Calculated properties

Formula & Symmetry & System & measured & Theory & Remark & Result \\
\hline
PtPdGeSi & Pm & Ir at the Pt position (Ir_Pt) (site 2 of 2), site fraction 1/8 & - & DFT (PBEsol) & - & DOS within ~0.4 eV of EF 0.260 states/eV per atom \\
tungsten rhenium oxide (WReO6) & Fm-3m & vanadium at the W position, site fraction 1/4 & - & r2SCAN meta-GGA & doubtful & DOS within ~0.4 eV of EF 0.143 states/eV per atom \\
Au-Cu-Sn compound AuCuSn2 & P-3m1 & (10-10) slab, 11.0 Å slab & - & PET-OMat-S (machine-learned potential) & - & surface energy 0.61 J/m^2 \\
nickel oxide (NiO) & - & film with its surfaces parallel to the (001) planes, ca. 8 Å thick & - & DFT (PBE) & not the ground state & DOS within ~0.2 eV of EF 0.544 states/eV per atom; spin polarization around the Fermi energy -2.20 %; largest on-site spin moment 1.478 μ_B \\
InAlP2 & Pmn21 & (100) surface, 4.0 Å film & - & r2SCAN meta-GGA & - & surface energy 0.65 J/m^2 \\
B20 RhGe & - & (0 0 1) slab, 9.7 Å slab & - & DFT (PBE) & - & work function φ 4.47 eV \\
BiSbSeTe2 & P2/m & I at the Te position (I_Te) (next to 2 Bi and 1 Sb), with 12.5% iodine & - & PBE+D3 & - & calculated highest occupied to lowest unoccupied eigenvalue gap 0.000 eV \\
europium sulfide (EuS) & Fm-3m & (0 0 1) slab, 8.6 Å slab & - & DFT (PBE) & - & net magnetic moment μ 3.49 μ_B/atom \\
HfSiO4 & I4_1/amd & (1 1 0) slab, 9.3 Å slab & - & DFT (PBEsol) & - & mean nearest-neighbor separation 1.718 Å; distance between the top and bottom atomic planes of the slab 8.839 Å; closest atom–atom distance 1.624 Å \\
zinc blende ZnTe & - & (1 1 0) slab, 15.0 Å slab & surface energy = 0.56 J/m² ((110) face, fracture energy, fracture experiments) & DFT (PBEsol) & - & surface energy 0.34 J/m^2 \\
marcasite-type RuP2 & Pnnm & - & - & DFT (PBEsol) & - & Hill shear modulus 147.6 GPa; Young's modulus (Voigt–Reuss–Hill average) 358.1 GPa; polycrystalline Poisson's ratio ν (Hill average) 0.213; longitudinal sound velocity vl (polycrystalline) 8.005 km s⁻¹; transverse elastic wave velocity in the polycrystal 4.833 km s⁻¹; elastic-constant Debye temperature TD 655.7 K \\
nickel niobium oxide (NiNbO4) & P2/c & - & - & r²SCAN+rVV10 & - & formation enthalpy -2.12 eV per atom \\
Al2Pd3 & I4/mmm & neutral Pd vacancy (14-fold site), 25-atom cell, Al-rich & - & MACE-MPA-0 (machine-learned potential) & - & formation energy E_f 0.43 eV \\
Bi2Sb2Se3Te3 & Pm & sheet, 1 layer & - & DFT-LDA & doubtful: it includes the strain energy of another functional's geometry & formation enthalpy -0.16 eV per atom \\
tungsten titanium carbide (WTi3C4) & R-3m & - & - & DFT (PBE) & - & length of lattice vector a 3.066 Å; c lattice constant 30.18 Å \\
Mn-Sn compound Mn3Sn & P6_3/mmc & (0001) slab, 4.2 Å slab & - & DFT (PBEsol) & - & surface energy 1.85 J/m^2 \\
face-centered cubic Ir & - & - & - & DFT (PBEsol) & - & DOS within ~0.4 eV of EF 0.990 states/eV per atom \\
magnesium zinc oxide (MgZn2O3) & I-4m2 & neutral Zn vacancy defect (Vac_Zn), calculated in a cell of 30 atoms & MgZn2O3 (alloy, P63mc): band gap = 3.99 eV (film, optical transmission) & vdW-DF-cx & - & calculated widest gap in the density of states around EF 1.756 eV; calculated highest occupied to lowest unoccupied eigenvalue gap 0.000 eV \\
WMoS2Se2 & Cm & sheet, 1 layer & - & PET-OMAD-S+D3(BJ) (machine-learned potential) & - & cleavage energy Ecl 0.87 J/m^2 \\
hcp Cu & - & (0001) slab, 4.1 Å slab & - & DFT (PBEsol) & - & mean nearest-neighbor separation 2.506 Å; distance between the top and bottom atomic planes of the slab 2.042 Å; closest atom–atom distance 2.506 Å \\
MgLa2GeO6 & Pmm2 & - & - & PBE0 & - & calculated widest gap in the density of states around EF 5.683 eV; calculated highest occupied to lowest unoccupied eigenvalue gap 5.683 eV \\
Th-Al compound Th3Al2 & P4/mbm & - & - & r2SCAN meta-GGA & - & DOS within ~0.4 eV of EF 1.036 states/eV per atom \\
cadmium zinc sulfide (Cd3ZnS4) & P3m1 & neutral Cd on the Zn site (Cd_Zn), calculated in a cell of 32 atoms & - & DFT (PBE) & - & calculated widest gap in the density of states around EF 1.389 eV; calculated highest occupied to lowest unoccupied eigenvalue gap 1.389 eV \\
CuSe2 & Pnnm & (010) surface, 15.6 Å film & - & DFT (PBE) & - & work function φ 5.06 eV \\
lithium scandium telluride (LiScTe2) & R3m & (11-20) slab, 6.9 Å slab & - & DFT (PBEsol) & - & ionization potential (IP) 5.24 eV \\
L12 Pd3Au & - & - & - & DFT-LDA & doubtful & DOS within ~0.4 eV of EF 1.155 states/eV per atom \\
WAsBr & P6_3mc & ultrathin sheet, 1 monolayer & - & optB88-vdW & - & calculated band gap 0.83 eV \\
corundum-type In2O3 & R-3c & (0001) slab, 7.2 Å slab & In2O3 (Ia-3): ionisation energy = 8.15 eV & HSE06@PBE & - & ionization potential (IP) 7.90 eV \\
CdZn3S3Se & R3m & - & - & r²SCAN+rVV10 & - & calculated widest gap in the density of states around EF 2.022 eV; calculated highest occupied to lowest unoccupied eigenvalue gap 2.022 eV \\
alpha-PbO2-type GeO2 & - & (0 1 0) slab, 13.5 Å slab & - & DFT (PBEsol) & - & E_vac − E_CBM 6.50 eV \\
η-AuSn4 & Ccce & (0 0 1) slab, 13.0 Å slab & - & r2SCAN meta-GGA & - & mean nearest-neighbor separation 2.785 Å; distance between the top and bottom atomic planes of the slab 11.64 Å; closest atom–atom distance 2.715 Å \\
hexagonal close-packed Os & - & (0001) slab, 13.0 Å slab & - & r2SCAN meta-GGA & - & surface energy 3.18 J/m^2 \\